Q: What does DFT (PBE) give for the lithium boride LiB$_{3}$ [P4/mbm]?
A: The volume is 9.3 Å³/atom.

Q: What does r2SCAN+rVV10 give for MnNi3Be4 [R-3m]?
A: The formation enthalpy is -0.36 eV atom⁻¹.

Q: What does r2SCAN meta-GGA give for Cs$_{6}$NaSbTe [P$\bar{6}$]?
A: The volume is 61.4 Å³/atom.

Task: estimate the DFT (PBE) result for BaP2N4 [P6322].
Answer: formation enthalpy -0.77 eV atom⁻¹

Q: What does r2SCAN+D4 give for GaAsO$_{3}$ [R3m]?
A: The volume is 12.3 Å³/atom.

Q: What does r2SCAN+rVV10 give for TlCl [P4/nmm]?
A: The formation enthalpy is -1.18 eV atom⁻¹.
As measured, TlCl (Pm-3m) has a formation enthalpy of -204.1 kJ/mol (298 K).

Q: What does r2SCAN+U give for FeO [P-62m]?
A: The maximum local moment m$_{max}$ is 3.40 Bohr magnetons, the saturation magnetization is 0.00 T and the min(E$_{non}$-FM) − E$_{FM}$ is -64 meV per magnetic atom.
When FeO (Fm-3m) is measured, the ordered moment is 4.03 μB (for Fe, for the composition Fe₀.₉₉O, at 8 K, by neutron diffraction, on a powder).

Task: estimate the r2SCAN meta-GGA result for anticotunnite cesium selenide.
Answer: mass per unit volume 4.26 g/cm3, energy above the convex hull of competing phases -179 meV/atom and cohesive energy per atom 2.58 eV atom⁻¹
Measurements on Cs2Se (phase not stated) find a density of 4.39 g/cm³ (pycnometric) and a cohesive energy of 2.85 eV per atom (heats of formation).